First-principles data

Q: What does PET-OMAD-S (machine-learned potential) give for Sc2Y2AlN5 (R3m)?
A: The V/N is 11.8 Å3/atom.

Q: What does MACE-MPA-0 (machine-learned potential) give for CrS2 (Pa-3)?
A: The V/N is 15.8 Å3/atom.

Task: estimate the GGA-PBE result for PbGeO3 (Cm) (-1% [100] uniaxial strain).
Answer: V/N 16.4 Å3/atom
When unstrained PbGeO3 (R-3) is measured, the volume is 17.08 Å³/atom (293 K, diffraction).

Task: estimate the DFT-LDA result for MgHgSeTe (R3m).
Answer: V/N 29.8 Å3/atom

Task: estimate the r2SCAN meta-GGA result for B11 ZrAg (P4/nmm).
Answer: V/N 20.0 Å3/atom
Experimentally, it has a volume of 19.85 Å³/atom (diffraction).

Q: What does GGA-PBE give for SrNi4Sn2 (I4/mcm)?
A: The V/N is 17.3 Å3/atom.

Q: What does PET-OMAD-S (machine-learned potential) give for Li2CdSiO4 (C2/m)?
A: The V/N is 9.6 Å3/atom.
Experiment gives Li2CdSiO4 (Pnma) a volume of 11.11 Å³/atom (diffraction).

Q: What does r2SCAN+rVV10 give for wurtzite AlN (P63mc)?
A: The V/N is 10.4 Å3/atom.
In the lab, AlN (P63mc) shows a volume of 10.43 Å³/atom (diffraction).

Task: estimate the DFT-LDA result for CoBN2 (P-6m2) (remark: doubtful: it relaxed to a cell whose proportions differ from the given one's by over 8%).
Answer: V/N 9.8 Å3/atom

Q: What does rVV10 give for 1T-TiTe2 (P-3m1)?
A: The V/N is 28.0 Å3/atom.
Experiment gives TiTe2 (P-3m1) a volume of 26.76 Å³/atom (diffraction).

Q: What does PET-MAD-S 1.6 (machine-learned potential) give for HfZr3Se8 (P-4m2) (P = 1 GPa)?
A: The V/N is 24.1 Å3/atom.

Task: estimate the PET-MAD-S 1.6 (machine-learned potential) result for Ga6P5As (P-4m2) (+0.5% [100] uniaxial strain).
Answer: V/N 20.7 Å3/atom

Q: What does GGA-PBE give for ZrSn3S8 (R-3m)?
A: The V/N is 24.5 Å3/atom.

Q: What does GGA-PBE give for In7GaAs8 (Pm)?
A: The V/N is 29.2 Å3/atom.

Q: What does r2SCAN meta-GGA give for Y5Si3C (P63/mcm)?
A: The V/N is 22.2 Å3/atom.

Task: estimate the GGA-PBEsol result for Ba2LaCu2NbO8 (P4/mmm).
Answer: V/N 13.3 Å3/atom

Task: estimate the PET-OMat-S (machine-learned potential) result for HfZrTiN3 (P3m1) (+1.5% (0001) biaxial strain).
Answer: V/N 11.4 Å3/atom

Task: estimate the GGA-PBE result for Sr2AuCrO4 (P4/mmm) (remark: not the ground state).
Answer: V/N 15.1 Å3/atom

Q: What does GGA-PBE give for Hg3Bi2 (Pn-3m)?
A: The V/N is 36.0 Å3/atom.

Task: estimate the GGA-PBEsol result for TiTaWSi6 (P2).
Answer: V/N 13.8 Å3/atom

Task: estimate the SCAN result for Na2BiSbO6 (R3) (+0.5% (0001) biaxial strain) (remark: doubtful: the cell isn't fully relaxed).
Answer: V/N 13.6 Å3/atom

Q: What does r2SCAN meta-GGA give for TiTa (Cmmm) (-1% (010) biaxial strain)?
A: The V/N is 17.4 Å3/atom.

Q: What does PET-MAD-S 1.6 (machine-learned potential) give for Sc2Zn2CP2 (P-6m2)?
A: The V/N is 16.9 Å3/atom.

Task: estimate the DFT-LDA result for KTiSSe (Pmm2).
Answer: V/N 28.2 Å3/atom

Task: estimate the SevenNet-l3i5 (machine-learned potential) result for MgMn3S4 (P-3m1) (P = 1.5 GPa).
Answer: V/N 16.7 Å3/atom

Task: estimate the rev-vdW-DF2 result for BaFe2P2 (I4/mmm).
Answer: V/N 17.9 Å3/atom
In the lab, it shows a volume of 18.35 Å³/atom (diffraction).

Task: estimate the GGA-PBE result for LaCuAl3 (I4mm).
Answer: V/N 19.8 Å3/atom

Task: estimate the SevenNet-l3i5 (machine-learned potential) result for TiNbGa2 (Pmmm) (-1.5% (001) biaxial strain).
Answer: V/N 16.0 Å3/atom

Q: What does rigid-ion Morse (force field) give for beta-quartz SiO2 (-1% [0001] uniaxial strain)?
A: The V/N is 13.8 Å3/atom.
Experiment gives unstrained SiO2 (P6222) a volume of 13.23 Å³/atom (diffraction).

Task: estimate the GGA-PBE result for GdB6 (Pm-3m).
Answer: V/N 9.9 Å3/atom
In the lab, it shows a volume of 9.93 Å³/atom (diffraction).

Q: What does PBE+D3(BJ) give for InSbSeTe2 (R3m)?
A: The V/N is 29.1 Å3/atom.

Q: What does RPBE give for YMnSi (P4/nmm)?
A: The V/N is 18.8 Å3/atom.